First-principles data

- PtAsN (P213): r2SCAN (remark: doubtful: it includes the strain energy of another functional's geometry) formation energy 0.01 eV atom⁻¹
- Ta6CrRu (I4/mmm): r2SCAN formation energy -0.14 eV atom⁻¹
- FeMnCo2Ni8 (P-31m): LDA (remark: doubtful: it includes the strain energy of another functional's geometry) formation energy 0.05 eV atom⁻¹
- Ag2Se (Pnma): rVV10 (remark: doubtful: it includes the strain energy of another functional's geometry) formation energy -0.03 eV atom⁻¹; vs experiment: Ag2Se (P212121): formation enthalpy = -43 kJ/mol (298 K, thermochemical tables)
- LaPdGaAl (R3m): LDA (remark: doubtful: it includes the strain energy of another functional's geometry) formation energy -0.71 eV atom⁻¹
- V5Ru (Cmmm): PBEsol formation energy -0.21 eV atom⁻¹
- Ni3GeSe4 (I-42m): HSE06 (remark: doubtful: it includes the strain energy of another functional's geometry) formation energy -0.17 eV atom⁻¹
- CaMg2CdTeSe3 (Immm): HSE06 formation energy -1.23 eV atom⁻¹